Task: estimate the PBEsol result for TiSnS4 (space group Cmmm) (remark: doubtful).
Answer: electronic DOS in a window of about ±0.2 eV centered on the Fermi energy 0.140 states/eV per atom

Q: What does RPBE give for TaNb2N3 (space group P-6m2, No. 187)?
A: The electronic DOS in a window of about ±0.2 eV centered on the Fermi energy is 0.092 states/eV per atom.

Task: estimate the PBE result for Ca2CdSb (space group Amm2, No. 38).
Answer: electronic DOS in a window of about ±0.2 eV centered on the Fermi energy 0.288 states/eV per atom and mean Fermi speed 4.816 10⁵ m/s

Task: estimate the PBE+D3(BJ) result for TaMoS4 (space group P-6m2, No. 187) (-0.5% (0001) biaxial strain).
Answer: electronic DOS in a window of about ±0.2 eV centered on the Fermi energy 0.386 states/eV per atom, strain energy E_s 0.793 meV per atom and average in-plane stress (tensile positive) -1.383 GPa

Task: estimate the PBEsol result for Ge3C (space group P3m1, No. 156) (strained +1.5% in shear between [1-100] and [0001]).
Answer: electronic DOS in a window of about ±0.2 eV centered on the Fermi energy 0.195 states/eV per atom, strain energy E_s 0.614 meV per atom and shear stress τ 0.771 GPa

Task: estimate the PBE result for TaWSi2 (space group Pmmm, No. 47) (under 3 GPa).
Answer: electronic DOS in a window of about ±0.2 eV centered on the Fermi energy 0.517 states/eV per atom and mean Fermi speed 6.715 10⁵ m/s

Task: estimate the PBE result for Mn6Cd2CN (space group P4/mmm, No. 123).
Answer: electronic DOS in a window of about ±0.2 eV centered on the Fermi energy 0.699 states/eV per atom, spin polarisation in the vicinity of the Fermi level -24.44 % and max. atomic spin moment m_s 3.146 Bohr magnetons

Task: estimate the PBEsol result for TaNbCN (space group P63mc, No. 186) ((0001) biaxial strain, ε_∥ = +1.6%, ε_⊥ = 0).
Answer: electronic DOS in a window of about ±0.2 eV centered on the Fermi energy 0.306 states/eV per atom, strain energy E_s 11.87 meV per atom and average in-plane stress (tensile positive) 10.67 GPa

Task: estimate the r2SCAN result for HfZrAs3Se (space group P4mm, No. 99).
Answer: electronic DOS in a window of about ±0.2 eV centered on the Fermi energy 0.167 states/eV per atom

Task: estimate the PBE result for Au3AgSn4 (space group R3, No. 146) (+1% (0001) biaxial strain).
Answer: electronic DOS in a window of about ±0.2 eV centered on the Fermi energy 0.460 states/eV per atom, strain energy E_s 0.945 meV per atom and average in-plane stress (tensile positive) 0.669 GPa

Q: What does RPBE give for fcc Ir (space group Fm-3m) (at 1.5 GPa)?
A: The electronic DOS in a window of about ±0.2 eV centered on the Fermi energy is 0.982 states/eV per atom, the mean Fermi speed is 7.462 10⁵ m/s, the intraband plasma frequency ω_p (isotropic average) is 10.33 eV and the product of resistivity and electron mean free path, averaged over directions is 3.755 10⁻¹⁶ Ω m².
Experimentally, Ir (Fm-3m) has a product of resistivity and mean free path of 3.8 10⁻¹⁶ Ω m² (film, 295 K, by Fuchs' model, Fuchs-Sondheimer fit of resistivity against thickness).

Task: estimate the PBEsol result for HfTiNb2N4 (space group P2/m, No. 10) (uniaxial [001] strain of +1%, laterally clamped).
Answer: electronic DOS in a window of about ±0.2 eV centered on the Fermi energy 0.396 states/eV per atom, strain energy E_s 1.574 meV per atom and uniaxial stress (+ tensile, − compressive) 5.072 GPa

Task: estimate the r2SCAN result for PtPdNi2Si4 (space group Pm, No. 6) (-1.2% (001) biaxial strain).
Answer: electronic DOS in a window of about ±0.2 eV centered on the Fermi energy 0.260 states/eV per atom, strain energy E_s 3.603 meV per atom and average in-plane stress (tensile positive) -3.553 GPa

Q: What does LAK give for Ni3Sn (space group Fm-3m)?
A: The electronic DOS in a window of about ±0.2 eV centered on the Fermi energy is 0.664 states/eV per atom and the mean Fermi speed is 4.939 10⁵ m/s.

Q: What does PBE give for Cs2TiWCl6 (space group P-3m1, No. 164)?
A: The electronic DOS in a window of about ±0.2 eV centered on the Fermi energy is 0.280 states/eV per atom.

Q: What does PBEsol give for AuPb4 (space group Ccce, No. 68) (Aea2 (Aba2) before optimization)?
A: The electronic DOS in a window of about ±0.2 eV centered on the Fermi energy is 0.500 states/eV per atom and the structural energy difference relative to the Ccce form is 0.000 meV per atom.

Task: estimate the PBEsol result for ZrPt3Si3Ge (space group Pm, No. 6) ((001) biaxial strain, ε_∥ = +2%, ε_⊥ = 0).
Answer: electronic DOS in a window of about ±0.2 eV centered on the Fermi energy 0.445 states/eV per atom, strain energy E_s 12.87 meV per atom and average in-plane stress (tensile positive) 6.359 GPa

Task: estimate the PBEsol result for an atomically thin sheet of iron thiogallate (+2.25% equibiaxial in-plane strain).
Answer: electronic DOS in a window of about ±0.2 eV centered on the Fermi energy 0.570 states/eV per atom, spin polarisation in the vicinity of the Fermi level -59.27 %, max. atomic spin moment m_s 3.253 Bohr magnetons and avg. in-plane σ_2D (tension > 0) 3.194 N/m

Q: What does PBEsol give for rutile tungsten dioxide (space group P42/mnm, No. 136)?
A: The electronic DOS in a window of about ±0.2 eV centered on the Fermi energy is 0.300 states/eV per atom.

Q: What does r2SCAN give for Hf2TaS5Se (space group Cm, No. 8) (+3% (001) biaxial strain)?
A: The electronic DOS in a window of about ±0.2 eV centered on the Fermi energy is 0.307 states/eV per atom.

Q: What does PBEsol give for nickeline (nickel arsenide) (-1% (0001) biaxial strain)?
A: The electronic DOS in a window of about ±0.2 eV centered on the Fermi energy is 0.528 states/eV per atom, the strain energy E_s is 2.197 meV per atom and the average in-plane stress (tensile positive) is -2.554 GPa.

Q: What does PBEsol give for Cu3Au-type TiZn3?
A: The electronic DOS in a window of about ±0.2 eV centered on the Fermi energy is 0.769 states/eV per atom and the mean Fermi speed is 3.656 10⁵ m/s.

Q: What does LDA give for CoPdSi2 (space group P21, No. 4) (+1.2% [100] uniaxial strain)?
A: The electronic DOS in a window of about ±0.2 eV centered on the Fermi energy is 0.408 states/eV per atom, the strain energy E_s is 0.831 meV per atom and the uniaxial stress (+ tensile, − compressive) is 1.801 GPa.

Task: estimate the PBEsol result for A15 V3Ni.
Answer: electronic DOS in a window of about ±0.2 eV centered on the Fermi energy 1.342 states/eV per atom